DFT results

LaLu₃O₆ in Pmn2₁, orthorhombic by r²SCAN -> low-frequency dielectric constant 25
Nb₄InGeN₂ in P6̄m2, hexagonal by r²SCAN -> D_calc 8.190 g/cm³, average nearest-neighbor distance ⟨d_NN⟩ 2.346 Å, lattice constant a 3.229 Å, c 13.19 Å, mean distance between the niobium site and the 3 closest atoms 2.176 Å
Cu₂YGaS₄ in I4̄, tetragonal by GGA-PBEsol (remark: without LO-TO splitting) -> highest-frequency Γ mode without LO–TO splitting 343 1/cm
GeSiC₂ in P4̄m2, tetragonal by HSE -> computed E_g 2.3 eV
ZnSiN2 in I-42d by HISS (remark: without LO-TO splitting) -> highest-frequency Γ mode without LO–TO splitting 932 1/cm
CsLiSe in P4₂/mmc, tetragonal by PET-OMat-S (machine-learned potential) (remark: without LO-TO splitting) -> highest-frequency Γ mode without LO–TO splitting 172 1/cm
Cs₂KNaOAt₂ in Immm, orthorhombic by HSE12s+SOC -> computed E_g 2.6 eV
delafossite LaCuO₂ by SCAN0 -> volume per atom 18 Å³ per atom; vs experimental value: volume 18.10 Å³/atom (diffraction)
InGa₅NPAs₄ in Pmm2, orthorhombic by r²SCAN -> D_calc 5.351 g/cm³, average nearest-neighbor distance ⟨d_NN⟩ 2.270 Å, lattice constant a 3.914 Å, cell parameter along the b axis 11.65 Å, c 5.498 Å, mean distance between the arsenic site and the 4 closest atoms 2.470 Å
ferrosoferric oxide in Fd3̄m, cubic, 5 GPa by SOGGA11 -> volume per atom 9 Å³ per atom; vs experimental value: Fe3O4 (Fd-3m) at ambient pressure: volume 10.51 Å³/atom (14 K, diffraction)
TaPtAl in F4̄3m, cubic, under uniaxial strain of -2.4% in the [110] direction by SevenNet-0 (machine-learned potential) -> strain energy per atom 2.502 meV/atom, uniaxial normal stress (compression negative) -1.567 GPa
AgBi3S6 in P-1, -0.8% uniaxial strain along [010] by PET-OMat-S (machine-learned potential) -> lowest q = 0 optical phonon frequency ν_opt (minus sign if imaginary) 30.88 1/cm
Hf₂Mn in I4/mmm, tetragonal by PET-OMat-S (machine-learned potential) -> formation enthalpy -0.1 eV atom⁻¹
Mg₃Pd₃In in R3̄m, rhombohedral by GGA-PBEsol -> volume per atom 18 Å³ per atom
CoPdAs in F4̄3m, cubic, lattice parameters set to RuPdAs values by PET-OMat-S (machine-learned potential) -> lowest q = 0 optical phonon frequency ν_opt (minus sign if imaginary) 154.0 1/cm
Sn3SiGe4 in Pmm2, at 6 GPa by r²SCAN -> lowest q = 0 optical phonon frequency ν_opt (minus sign if imaginary) 28.40 1/cm